formula  symmetry  system  functional  result  experiment
Hf$_{5}$Ru$_{8}$In$_{5}$  C2/m  (001)-oriented surface  r²SCAN  work function 3.36 eV  -
Be4PoTe3  Pmn21  -  r²SCAN+rVV10  shear modulus 41 GPa; modulus of elasticity 99 GPa  -
Hf9AlSi4  Fmmm  species: O2  r²SCAN  energy released on O$_{2}$ uptake 11.06 eV per molecule; O$_{2}$ mass uptake (step 1) 0.6 %  -
CrSnF$_{7}$  Imma  (010)-oriented surface  r²SCAN  CO bond length after adsorption 1.118 angstrom  -
Li$_{2}$Mg$_{30}$Zn$_{8}$O$_{39}$  P4/mmm  -  r²SCAN  V/N 9.5 Å³ per atom  -
Ba$_{2}$CeYTi$_{2}$N$_{6}$  P$\bar{1}$  -  HSE06  calculated E$_{g}$ 2.00 eV  -
Rh4AgIn5  P4/m  -  r²SCAN+rVV10  volumetric mass density 10.74 g/cm^3; ΔE vs. competing phases 49 meV atom⁻¹; cohesive energy per atom 4.38 eV atom⁻¹; density of states at the Fermi energy 0.41 per eV per atom  -
Mn$_{2}$Pd  Immm  -  r²SCAN  volumetric mass density 8.12 g/cm^3; cohesive energy per atom 3.87 eV atom⁻¹; density of states at the Fermi energy 0.591 per eV per atom  -
Mg$_{2}$Hf$_{5}$N$_{8}$  C2/m  -  r²SCAN  calculated E$_{g}$ 0.00 eV  -
beta-K2SO4-type Ba$_{2}$SiO$_{4}$  -  (210)-oriented surface  r²SCAN  surface energy 0.81 J m⁻²  -
Cs$_{2}$LiCuTe$_{2}$  Ibam  -  r²SCAN+rVV10  V/N 32.5 Å³ per atom  -
CaZnZrF$_{8}$  I$\bar{4}$  -  HSE06  calculated minimum vertical gap between the valence and conduction bands 8.37 eV; volumetric mass density 3.79 g/cm^3; ΔE vs. competing phases 51 meV atom⁻¹  -
Y6Pd16Ga7  Fm-3m  -  r²SCAN  V/N 17.3 Å³ per atom  -
Sc8Zr28AuC32SCl6  P3m1  -  r²SCAN  volumetric mass density 5.69 g/cm^3; ΔE vs. competing phases 47 meV atom⁻¹; cohesive energy per atom 7.05 eV atom⁻¹; density of states at the Fermi energy 0.13 per eV per atom  -
chalcopyrite CdGeAs$_{2}$  -  -  r²SCAN+rVV10  formation energy from the elements -0.13 eV atom⁻¹  formation enthalpy -64.8 kJ/mol
Al$_{5}$Ta$_{24}$Se$_{49}$  Pm  -  r²SCAN+D4  volumetric mass density 7.40 g/cm^3; ΔE vs. competing phases 43 meV atom⁻¹; density of states at the Fermi energy 0.30 per eV per atom  -
KTl$_{7}$U$_{2}$O$_{10}$  Pm  -  r²SCAN  bulk modulus K 39 GPa  -
Ti$_{5}$Ge$_{4}$  Pnma  -  PBEsol  volumetric mass density 6.26 g/cm^3; ΔE vs. competing phases -16 meV atom⁻¹; density of states at the Fermi energy 0.55 per eV per atom  -
TiAs$_{2}$O$_{7}$  P2$_{1}$/c  -  r²SCAN  V/N 13.7 Å³ per atom  volume 13.49 Å³/atom (298 K, diffraction)
Li$_{3}$Sr$_{2}$CuSi$_{2}$O$_{8}$  P2  -  r²SCAN  formation energy from the elements -2.68 eV atom⁻¹  -
K2Pb3O4  P1  (1-10) surface  r²SCAN  surface energy 0.34 J m⁻²  -
LaSe$_{2}$  P2$_{1}$/c  -  HSE06  net magnetic moment μ 0.00 μB/atom  -
BaIr$_{4}$Al$_{5}$  P4/nmm  -  r²SCAN+rVV10  bulk modulus K 70 GPa  -
YAl$_{2}$  P6/mmm  elements: metals  r²SCAN  lowest antisite pair formation energy 3.44 eV  -